| compound | symmetry | case | functional | cell volume per atom [Å³ per atom] | measured |
|---|---|---|---|---|---|
| cubic lanthanum oxide | Ia-3 | - | DFT (PBEsol) | 17.9 | volume = 18.62 Å³/atom (diffraction) |
| Cd3HgZn2Te6 | Cm | - | Stillinger-Weber (force field) | 32.0 | - |
| GaAlSb2 | P-4m2 | - | RPBE | 30.9 | - |
| TaAsI | R3m | at 1 GPa | optB88-vdW | 24.5 | - |